[r²SCAN+rVV10+SOC] PtAuSn8, (010) thin film, thickness t ≈ 12 Å (ordered-cell indices), Pb substitution at the outermost Sn sites: work function Φ = 3.77 eV
[DFT (LDA)] PtNiSi2, (010) thin film, with a thickness of about 12 Å, orientation given in the ordered crystal's own axes: work function Φ = 5.00 eV
[DFT (PBEsol)] Lu2Pd2In (P4/mbm, tetragonal), (100) facet, 11.4 Å thin film: work function Φ = 3.42 eV
[DFT (r2SCAN)] osbornite (TiN), (001) facet, 10.6 Å thin film: work function Φ = 2.81 eV; vs observed: TiN (Fm-3m): work function 4.7 eV
[DFT (LDA)] Ta2NbC3 (Immm, orthorhombic), (001) facet, 14.3 Å thin film: work function Φ = 4.47 eV
[DFT (PBE)] YScN2, (100) film, about 8 Å thick ({110} on the underlying cubic axes), with La for the outermost Y: work function Φ = 2.48 eV
[DFT (PBEsol)] CoAl7 (C2/m, monoclinic), (010) facet, 4.3 Å thin film: work function Φ = 4.32 eV
[DFT (LDA)] L11 NiCu (R-3m), (11-20) surface, 3.7 Å film: work function Φ = 4.89 eV
[DFT (PBEsol)] YFe2Si2 (I4/mmm, tetragonal), (100) facet, 5.9 Å thin film (remark: doubtful): work function Φ = 4.37 eV
[DFT (LDA)] black As, nanosheet, 5-layer stack: work function Φ = 4.52 eV; vs observed: As (R-3m): work function 4.72 eV (photoelectric)
[DFT (r2SCAN)] Co2NiSi6 (I4/mmm), (100) surface, 7.5 Å film: work function Φ = 5.12 eV
[DFT (PBE)] Mo2CoS4 (C2/m, monoclinic), (100) facet, 5.6 Å thin film: work function Φ = 3.87 eV
[DFT (PBE)] CoAg (R-3m, rhombohedral), (11-20) facet, 5.4 Å thin film: work function Φ = 4.23 eV
[DFT (PBEsol)] MgZn4O5 (C2/m, monoclinic), (100) facet, 13.0 Å thin film: work function Φ = 4.94 eV
[HSE03] C (R-3m, rhombohedral), nanosheet, 1 monolayer (remark: doubtful): work function Φ = 4.29 eV; vs observed: C (P63/mmc): work function 4.8 eV (film, 7 layers, Kelvin probe force microscopy in ultra-high vacuum)
[revPBE+D3(BJ)] InBAlAs3 (Imm2, orthorhombic), (100) facet, 5.7 Å thin film: work function Φ = 4.53 eV